DFT results

r²SCAN gives tetragonal SrCu2InSn in P4/nmm a shear modulus of 29 GPa and a Young's modulus of 75 GPa.
strained cells' levels (r2SCAN, without spin-orbit coupling) predicts that cubic Y3Au3Sb4 in I-43d (temperature: 300, bands: hse06, carriers: electrons, doping: 19) has an electrons' deformation potential of 1.2 eV.
r²SCAN gives the (13-1) surface of Ag4AsPS6 in Cm a surface energy of 0.3 J/m2.
r2SCAN+rVV10 gives orthorhombic Rb3As9P2 in Pbcn a volume of 32 Å³/atom.
r²SCAN gives orthorhombic SrBr2 in Pbca a density-of-states mass of the electrons of 0.33 mₑ, a density-of-states mass of the holes of 10.60 mₑ, an electrons' least distance to the next band, among the states near their edge of 0.50 eV, an electron mass in the lightest direction of 0.32 mₑ, an electron mass in the heaviest direction of 0.35 mₑ and a distance from the electrons' edge to the other spin's of 0.00 eV.
When As2Se3 (P21/c) is measured, the density is 4.85 g/cm³ (monoclinic, single crystal, 293 K). When As2Se3 (phase not stated) is measured, the cohesive energy is 2.93 eV per atom (heats of formation). r2SCAN+rVV10 gives α-As2Se3 a density of 4.91 g/cm³, an energy above competing phases of -34 meV/atom and a cohesive energy of 2.98 eV/atom.
r²SCAN predicts that the (110) facet of monoclinic LaScGaN3 in Cc has a surface energy of 1.2 J/m2.
r²SCAN gives rhombohedral Sn4Sb in R-3m a phonon-limited resistivity at 300 K along the best direction in r2SCAN of 17.10 μΩ cm, a ratio of the highest to the lowest resistivity by direction in r2SCAN of 1.34, a phonon-limited resistivity at 77 K by Ziman's formula in r2SCAN of 4.02 μΩ cm, a rise of the phonon-limited resistivity with temperature at 300 K in r2SCAN of 0.342 % per K, a Drude lifetime of the electrons at 300 K in r2SCAN of 5.2 fs and a plasma energy in r2SCAN of 7.09 eV.
Boltzmann equation in r2SCAN+U predicts that monoclinic Li3Cr(PO4)2 in C2/m has a share of the lattice thermal conductivity that is tunnelling between modes at 300 K by the Boltzmann equation in r2SCAN+U of 11.49 % and a mean width of the phonons, as a share of their frequency, at 300 K by the Boltzmann equation in r2SCAN+U of 5.30 %.
r2SCAN+rVV10 predicts that rhombohedral LiHfZrIr2CuSn2 in R3m has a density of 12.03 g/cm³, an energy above competing phases of 45 meV/atom and a cohesive energy of 5.75 eV/atom.
r2SCAN, quasi-harmonic to first order gives orthorhombic BeGeN2 in Pna21 a mean linear thermal expansion at 300 K by r2SCAN of 4.1 10⁻⁶/K, a mean linear thermal expansion from 300 to 1000 K by r2SCAN of 6.4 10⁻⁶/K, a mean Grüneisen parameter at 300 K by r2SCAN of 0.95 and a thermal pressure coefficient at 300 K by r2SCAN of 2.50 MPa/K.
Boltzmann equation in the hybrid HSE06 gives tetragonal CuPdO2 in I4122 (temperature: 300) (remark: without scattering by spins) a mean lattice thermal conductivity in HSE06 at 300 K of 75.7 W/(m K), a lattice thermal conductivity in its worst direction at 300 K by the Boltzmann equation in HSE06 of 72.51 W/(m K) and a ratio of the best direction's lattice thermal conductivity to the worst's at 300 K by the Boltzmann equation in HSE06 of 1.07.
r2SCAN+U predicts that triclinic Na6Fe3(PO4)4 in P-1 has a calculated band gap of 2.7 eV.
In experiments on Cs2SnCl6 (Fm-3m), the volume is 30.78 Å³/atom (diffraction). r²SCAN predicts that vacancy-ordered double perovskite Cs2SnCl6 in Fm-3m has a volume of 32 Å³/atom.
r²SCAN predicts that triclinic ordered GdScW0.75Mo0.25O6 in P1 (remark: the magnetic order is undecided) has a magnetic moment of 0.0 μB/atom.
HSE predicts that WMoGe2As2 in Cm has a formation energy of -0.1 eV/atom.